First-principles data

We ran DFT-LDA on the (0 0 1) facet of fcc Ni (film 10.6 angstroms in thickness) (remark: doubtful) and found that its DOS at EF is 1.850 states/eV per atom.
We ran HSE06@PBE on neutral He in an interstitial position (Heᵢ) in CdNa₂O₄Si in C222₁ (supercell size: 32 atoms) and found that its calculated largest eigenvalue gap in the neighborhood of the Fermi level is 4.166 eV and its calculated occupied-unoccupied gap is 4.166 eV.
When TaTe₄ in P4/mcc is calculated with SevenNet-0 (machine-learned potential), the average volume per atom is 30.6 Å³ per atom. Experimentally, TaTe4 (P4cc) has a volume of 28.89 Å³/atom (diffraction).
We ran DFT (PBEsol) on the (1 0 0) facet of FeLiP in P4/nmm (film 9.1 angstroms in thickness) (remark: doubtful) and found that its average nearest-neighbor distance is 2.313 angstrom, its slab thickness between the outermost nuclei is 7.345 angstrom and its minimum interatomic distance is 2.130 angstrom.
When an Al-on-Ge substitution (AlGe) in ordered RuGe₀.₂₅Si₀.₇₅ in R3 (on 1 of 4 sublattice sites) is calculated with DFT (r2SCAN), the energy of substitution is -0.90 eV.
When AlGa₃InN₆Sc in Cm is calculated with DFT (PBEsol), the me* is 0.20 m0.
When the (0 1 0) facet of O₅Ta₂ in Cmmm (film 19.5 angstroms in thickness) is calculated with DFT (PBE), the conduction band minimum below the vacuum level is 4.45 eV. Experimentally, O5Ta2 (phase not stated) has an electron affinity of 3.2 eV.
When AlB₅N₆ in P-62m is calculated with rVV10 (remark: doubtful: the cell and its end members may not have kept one structure), the formation energy referenced to the P-6m2 phases of BN and AlN is 155.1 meV/atom.